{"compound": "SnWO4", "space_group": "Pnna", "method": "the study of doping limits (r2SCAN, against HSE06's band edges)", "depth of the n-type pinning level below the bottom of the conduction band [eV]": 0.42, "p-type dopability limit above the valence band edge [eV]": 0.83, "lesser of the p-type doping limit above E_V and the n-type doping limit below E_C [eV]": 0.42}
{"compound": "CaBeSe2", "space_group": "I-42d, no. 122", "method": "HSE06", "theoretical band gap [eV]": 3.29}
{"compound": "Sm8IrPd7Sb16", "space_group": "I-4m2, no. 119", "method": "r²SCAN", "calculated density [g/cm³]": 8.78, "decomposition energy (negative if stable) [meV atom⁻¹]": 77, "DOS(E_F) [per eV per atom]": 0.57}
{"compound": "Mg2Cd3Se5", "space_group": "I-4m2", "system": "Na on Cd's site", "method": "the study of a defect (r2SCAN+rVV10, against HSE06's band edges, with one trapped carrier's self-interaction removed)", "ΔH_f of the defect at E_F = E_VBM + E_g/2 in its most favorable growth limit [eV]": 0.66}
{"compound": "Ca2NdNbO6", "space_group": "Pc", "method": "r²SCAN", "formation energy [eV atom⁻¹]": -3.35}
{"compound": "Hf4AlSi", "space_group": "I422", "method": "r²SCAN", "formation energy [eV atom⁻¹]": -0.56}
{"compound": "Co7Si16Sb", "space_group": "Fm-3m", "system": "(110) surface, no spin", "method": "r²SCAN", "surface energy γ [J/m^2]": 1.38}
{"compound": "α-Cs2MoO4", "space_group": "Pnma", "method": "derived from the study of a defect (r2SCAN, against HSE06's band edges), and from the study of self-trapping (r2SCAN, with the carrier's self-interaction removed)", "energy change on substituting a proton for a hole [eV]": -1.57}
{"compound": "LaNiB3O7", "space_group": "Cmme, no. 67", "system": "gap: HSE06, wavelength: 589, thickness: 500", "method": "r2SCAN+U with independent particles and HSE06's gap, where absorption reaches 1 per μm", "remark": "by direct transitions alone, 0.16 eV above the indirect gap", "absorption onset (α = 1 μm⁻¹) [eV]": 5.29}
{"compound": "Zn3TeSe2", "space_group": "Cc, no. 9", "system": "interstitial fluorine atom", "method": "the study of a defect (r2SCAN+rVV10, against HSE06's band edges)", "ΔH_f of the defect at E_F = E_VBM + E_g/2 in its most favorable growth limit [eV]": 0.92, "interstitial E_f at E_F = E_g/2 (elemental chemical potential) [eV]": -2.47}
{"compound": "La3Ni6Al2(1 1 0)", "space_group": "Im-3m, no. 229", "method": "r²SCAN", "surface energy γ [J/m^2]": 1.04}
{"compound": "Sr4LaFe4CrO15", "space_group": "Cm", "method": "r²SCAN", "modulus of rigidity [GPa]": 98, "modulus of elasticity in tension [GPa]": 248}
{"compound": "ordered HgSe0.25S0.75", "space_group": "P-43m, no. 215", "method": "r²SCAN", "calculated density [g/cm³]": 7.55, "decomposition energy (negative if stable) [meV atom⁻¹]": 28, "cohesive energy (E_coh) [eV atom⁻¹]": 1.87, "DOS(E_F) [per eV per atom]": 0.00}
{"compound": "ZB indium monoarsenide", "method": "r2SCAN+rVV10", "average volume per atom [A^3/atom]": 28.1, "experimental value": "volume 27.79 Å³/atom (diffraction)"}
{"compound": "SrZn2O3", "space_group": "Immm, no. 71", "method": "r2SCAN, of the electrons alone, at long wavelengths", "refractive index (RI)": 2.036, "optical birefringence": 0.041}
{"compound": "Ag2HgGeSeS3", "space_group": "Pmn21, no. 31", "method": "r2SCAN+rVV10, with faces that a learned potential relaxed and DFT didn't", "formation energy of a 5 nm nanoparticle from MLIP-relaxed slabs (no DFT relaxation) [eV atom⁻¹]": -0.190}